HSE06 predicts that β-TeO3 has a theoretical Eg^dir of 3.11 eV.
HSE06 gives tetragonal TaBa2BN4 in I-4 a theoretical Eg^dir of 3.03 eV.
r2SCAN+U predicts that Cs2BiCrF6 in I4/mmm has a theoretical Eg^dir of 1.74 eV.
HSE06 predicts that triclinic Tl3SbS4 in P-1 has a theoretical Eg^dir of 2.40 eV.
r²SCAN gives Mg3Fe2H14 in P-4 a theoretical Eg^dir of 2.72 eV.
r2SCAN+rVV10 predicts that alpha-GeSe in Pnma has a theoretical Eg^dir of 0.10 eV. When it is measured, the smallest direct gap is 1.15 eV (single crystal, room-temperature absorption).
HSE06 predicts that tetragonal MnLiNaO2 in P-4m2 has a theoretical Eg^dir of 2.28 eV.
HSE06 predicts that orthorhombic MoWSe4 in Pmma has a theoretical Eg^dir of 1.68 eV. Measurements on MoWSe4 (alloy, P63/mmc) find a smallest direct gap of 1.56 eV (optical absorption at room temperature).
r2SCAN+rVV10 predicts that triclinic VS4 in P-1 (non-spin-polarized) has a theoretical Eg^dir of 1.25 eV. Experiment gives VS4 (C2/c) a band gap of 1.0 eV (approximate).
r2SCAN+rVV10 predicts that tetragonal PdCl2 in P42/mnm has a theoretical Eg^dir of 0.96 eV.
HSE06 gives orthorhombic HgAuCs in Cmcm a theoretical Eg^dir of 1.19 eV.
PBE0 gives cubic TiSrF6 in Fm-3m a theoretical Eg^dir of 8.02 eV, a mass density of 2.63 g/cm3 and an energy relative to the most stable decomposition products of -100 meV per atom.
r2SCAN+U predicts that monoclinic BeCoSe2O6 in P21 has a theoretical Eg^dir of 3.47 eV.
HSE06 gives 2H-AuAlO2 in P63/mmc a theoretical Eg^dir of 2.63 eV.
r2SCAN+U+rVV10 predicts that WMoCl6 in P2/c has a theoretical Eg^dir of 3.37 eV.
HSE06 predicts that rock-salt CaTe in Fm-3m has a theoretical Eg^dir of 3.51 eV.